DFT results

Task: estimate the rVV10 result for Pb₃Sn₃SeS₂Te₃ (Cm).
Answer: Pb-site bond length averaged over the 6 nearest neighbours 3.178 angstrom

Task: estimate the PBEsol result for Cr₄BiLiO₈ (I4̄m2) (under uniaxial strain of +2.4% in the [100] direction).
Answer: max. atomic spin moment m_s 2.692 Bohr magnetons, strain energy 1.907 meV atom⁻¹ and tension-positive uniaxial stress 2.329 GPa

Q: What does r²SCAN+D3(BJ) give for Al₂In₂N₃Sb (P3m1) ((0001) in-plane biaxial strain of -3%)?
A: The a is 3.115 angstrom, the lattice parameter c is 14.79 angstrom, the theoretical density is 5.979 g/cm3, the mean nearest-neighbour distance is 2.050 angstrom, the smallest first-neighbour distance of indium is 2.048 angstrom and the longest In bond length in the first coordination shell is 2.222 angstrom.

Task: estimate the PW91 result for Zr2V (P-6m2) (on the lattice of Ti2V).
Answer: calculated E_g 0.00 eV

Q: What does PBE give for goethite (HFeO2) (Pnma) (+1% biaxial strain in the (010) plane)?
A: The a is 10.12 angstrom, the lattice parameter b is 3.001 angstrom, the lattice parameter c is 4.702 angstrom, the theoretical density is 4.134 g/cm3, the mean nearest-neighbour distance is 1.439 angstrom and the smallest first-neighbour distance of hydrogen is 0.988 angstrom.
In the lab, HFeO2 (Pnma) shows a = 9.956, b = 3.021, c = 4.608 Å (295 K, on the paper's own axes). In the lab, unstrained HFeO2 (goethite (α), Pnma) shows a density of 4.3 g/cm³ (natural mineral).

Q: What does r2SCAN give for HgCu₂Ni (P4/mmm)?
A: The frequency of the lowest Γ-point optical mode (negative values denote imaginary frequencies) is 100.5 cm⁻¹.

Q: What does rev-vdW-DF2 give for nickel phosphorus triselenide (R3) ((0001) in-plane biaxial strain of -0.75%) (remark: doubtful: the gap is so narrow that the bands may be inverted)?
A: The CBM effective mass is 0.56 m_0.

Task: estimate the PBE result for Sn₂PbSrO₆ (P4/mmm) (remark: doubtful: it includes the strain energy of another functional's geometry).
Answer: formation energy per atom -1.79 eV atom⁻¹

Task: estimate the PBEsol result for ordered SrZr₀.₅Hf₀.₅O₃ (P4mm) (remark: without LO-TO splitting).
Answer: highest Γ-point phonon frequency 792 cm⁻¹

Task: estimate the MACE-MPA-0 (machine-learned potential) result for AlMg (Pm3̄m).
Answer: E − E(CuPt-type) 29.81 meV atom⁻¹

Q: What does LDA give for TiWTa₄C₆ (C2/m)?
A: The DOS near E_F (about ±0.4 eV) is 0.334 states/eV per atom.

Task: estimate the PBEsol result for ordered W₀.₆Mo₀.₄Si₂ (C2/m) (under uniaxial strain of +3% in the [010] direction).
Answer: a 12.31 angstrom, lattice parameter b 3.296 angstrom, lattice parameter c 10.05 angstrom, theoretical density 8.344 g/cm3, mean nearest-neighbour distance 2.584 angstrom and smallest first-neighbour distance of tungsten 2.609 angstrom

Q: What does PBEsol+SOC give for VGaC₂ (P6₃mc)?
A: The calculated minimum direct energy gap is 0.925 eV.

Task: estimate the PBE result for In2GaAlS6 (P-6m2) (at 2 GPa).
Answer: orientationally averaged effective hole mass (harmonic average) 0.837 m_0

Q: What does PBEsol give for ordered Sc₀.₅In₀.₅N (R3̄m) ((101̄0) in-plane biaxial strain of -1%) (remark: without LO-TO splitting)?
A: The highest Γ-point phonon frequency is 589 cm⁻¹.

Task: estimate the PBE result for Al₂NiCo (Pmm2) (under uniaxial strain of +1% in the [001] direction).
Answer: longest Al bond length in the first coordination shell 2.794 angstrom and avg. transverse strain ε_T -0.297 %

Task: estimate the r2SCAN result for PtNiGeSi (Pmc21) (remark: doubtful: it includes the strain energy of another functional's geometry).
Answer: formation energy per atom -0.45 eV atom⁻¹

Task: estimate the HSE06@PBE result for HfAl₆SrO₁₂ (C2) ((001) in-plane biaxial strain of +0.75%).
Answer: calculated minimum direct energy gap 5.222 eV

Q: What does LDA give for titanium monosilicide (Cmmm)?
A: The V/N is 13.8 Å^3/atom.

Task: estimate the MS2 result for a sheet of SnZrBi2Br2.
Answer: work function 4.43 eV

Q: What does r2SCAN give for AgBaTeF (P4/nmm) (remark: doubtful: it includes the strain energy of another functional's geometry)?
A: The formation energy per atom is -2.14 eV atom⁻¹.

Task: estimate the r²SCAN+rVV10 result for ordered In₀.₂Ga₀.₆Al₀.₂P (Cm) (using the InGa₃AlAs₅ cell parameters).
Answer: calculated minimum direct energy gap 0.832 eV

Q: What does LDA give for face-centered cubic nickel (alternating spin-up and spin-down (111) planes)?
A: The calculated E_g is 0.00 eV.
Experiment gives Ni (Fm-3m) a band gap of 0 eV (a metal, no gap).

Q: What does PBE+D3(BJ) give for copper disulphide (Pnnm)?
A: The theoretical density is 4.434 g/cm3, the mean nearest-neighbour distance is 2.155 angstrom, the a is 4.669 angstrom, the lattice parameter b is 5.775 angstrom, the lattice parameter c is 3.546 angstrom and the smallest separation between any copper atom and another atom is 2.417 angstrom.
Experiment gives CuS2 (pyrite type, Pa-3) a density of 4.24 g/cm³.

Task: estimate the LDA+SOC result for a sheet of AlSb (remark: doubtful).
Answer: work function 4.35 eV

Task: estimate the PBEsol result for copper iron tin sulphide (Fmm2) (under uniaxial strain of +1.5% in the [100] direction).
Answer: longest Fe bond length in the first coordination shell 2.249 angstrom and avg. transverse strain ε_T -0.511 %

Q: What does rSCAN give for GeCSi₆ (Cm) ((100) biaxial strain, ε_∥ = -3.6%, ε_⊥ = 0)?
A: The DOS near E_F (about ±0.2 eV) is 0.089 states/eV per atom.

Q: What does LDA give for BaCoF4 (Cmc21) (+1% biaxial strain in the (001) plane, other dimensions held)?
A: The max. atomic spin moment m_s is 2.652 Bohr magnetons.
In experiments on unstrained BaCoF4 (Cmc21), the ordered moment is 3.4 μB (for Co, 4.7 K).

Task: estimate the GW (G0W0@PBE) result for ordered In₀.₇₅Ga₀.₂₅Se₀.₅S₀.₅ (P3m1) ((0001) in-plane biaxial strain of -3%).
Answer: calculated minimum direct energy gap 1.908 eV

Q: What does optB88-vdW give for Ba₃AgN (P6₃/mmc)?
A: The formation energy per atom is -0.60 eV atom⁻¹.

Task: estimate the PBEsol result for Fe₂PrGe₂ (I4/mmm).
Answer: V/N 15.9 Å^3/atom
When Fe2PrGe2 (I4/mmm) is measured, the volume is 17.33 Å³/atom (diffraction).

Task: estimate the PBEsol result for WNb₃O₈ (C2/m).
Answer: Debye temperature from elastic constants 585.5 K